formula, space group, case, functional, remark, result, lab value
trigonal Mg3Sb2, -, biaxially strained by -1.5% in the (0001) plane, LAK, -, calculated largest gap near EF 0.547 eV; calculated electronic gap between occupied and empty levels 0.547 eV, "unstrained Mg3Sb2 (hexagonal, P-3m1): band gap 0.82 eV"
(110) Co2 Fe1 Pt3 surface, No. 123, d_slab = 3.8 Å, MACE-MPA-0 (machine-learned potential), -, surface energy per unit area 2.02 J/m^2, -
(11-20) ordered Ta0.5Nb0.5C surface, No. 187, d_slab = 6.1 Å, RPBE, doubtful: it includes the strain energy of another functional's geometry, surface energy per unit area 2.45 J/m^2, -
I2 S1 Sb2 Se1, No. 11, -, PBE+D3(BJ), -, compression modulus 22 GPa, -
S1 Zn1, -, "thin film exposing the (110) face, about 10 Å thick, with tellurium in place of the outermost sulfur", HSEsol, -, calculated lowest direct band-gap energy E_dir 2.175 eV, -
W2Se3S, -, "As substituting for S in a sheet, 25% As", PBEsol, "doubtful: the moment doesn't fit the electron count, so bands are partly filled on this k-mesh", net spin magnetic moment per cell 0.547 Bohr magnetons; largest atomic spin magnetic moment 0.064 Bohr magnetons, -
diamond cubic Si, No. 227, "Sb(Si) center, 1 of 54 replaced", PBEsol, -, substitution energy E_sub 0.86 eV, -
Ga3As2P, I-4m2, -, LAK, -, calculated largest gap near EF 1.859 eV; calculated electronic gap between occupied and empty levels 1.859 eV, -
Hf1 N3 Ti1 Zr1, No. 5, "S(N) center (site 3 of 3), 1 of 15 replaced", r²SCAN, -, substitution energy E_sub 2.32 eV, -
(11-20) Al1 As3 Ga1 In1 surface, No. 156, d_slab = 8.3 Å, r²SCAN, -, average distance from each atom to its closest neighbor 2.466 Å; slab thickness between the outermost nuclei 7.077 Å; minimum nearest-neighbour distance 2.418 Å, -
CaZrTa2O8, C2, "Nb substituting for Ta (site 2 of 2), 1 in 4", PBEsol, -, unit-cell edge length a 6.839 Å; cell parameter along the b axis 10.71 Å; lattice parameter c 4.999 Å; average distance from the dopant site to its 4 nearest neighbors 1.898 Å; volume change per atom -0.110 %, -
Ga12Te9Se2S, P31m, -, PET-MAD-S 1.6+D3(BJ) (machine-learned potential), -, compression modulus 28 GPa, -
Cd1 S1 Se1 Zn1, No. 156, biaxially strained by -1.5% in the ordered crystal's own (0001) plane, PBE+D3, -, calculated largest gap near EF 0.642 eV; calculated electronic gap between occupied and empty levels 0.642 eV, "Cd0.5Zn0.5S0.5Se0.5 (wurtzite, P63mc): band gap 2.43 eV (film, 300 K, optical transmission)"
(100) Al1 Ga3 La2 Ni2 surface, No. 65, d_slab = 8.5 Å, MACE-MPA-0 (machine-learned potential), -, surface energy per unit area 1.10 J/m^2, -
Al7 Mo1 Pt3 W1, No. 149, -, LDA, doubtful: it includes the strain energy of another functional's geometry, formation energy -0.42 eV/atom, -
(11-20) Ge3 S1 Se1 Te1 surface, No. 156, d_slab = 4.0 Å, PBEsol, -, surface energy per unit area 0.25 J/m^2, -
ordered WSe0.5Te1.5, No. 156, "neutral Te(Se) center, 24-atom supercell, referenced to the pure elements", PBE, doubtful: it includes the strain energy of another functional's geometry, formation energy E_f 0.68 eV, -
(010) Ge1 Mo1 Si5 W2 surface, No. 8, d_slab = 6.8 Å, r²SCAN, -, DOS within ~0.2 eV of EF 0.692 states/eV per atom, -
WMoP3As, Cm, "neutral As-on-Mo antisite, 36-atom cell", r²SCAN, -, DOS within ~0.4 eV of EF 0.186 states/eV per atom, -
rock salt HfN, -, "neutral V(N) center, 32-site supercell", r²SCAN, -, DOS within ~0.4 eV of EF 0.304 states/eV per atom, -
In2GaAlSbAs3, Pmm2, -, PBEsol, -, compression modulus 58 GPa, -
GaAlNP, P3m1, "(11-20) surface, 3.5 Å film", PET-OMat-S (machine-learned potential), -, surface energy per unit area 0.31 J/m^2, -
(100) ordered CdSe0.5S0.5 surface, No. 31, d_slab = 8.6 Å, Stillinger-Weber (force field), -, surface energy per unit area 0.84 J/m^2, -
(001) fcc Li surface, -, d_slab = 17.2 Å, r²SCAN, -, DOS within ~0.2 eV of EF 0.469 states/eV per atom, -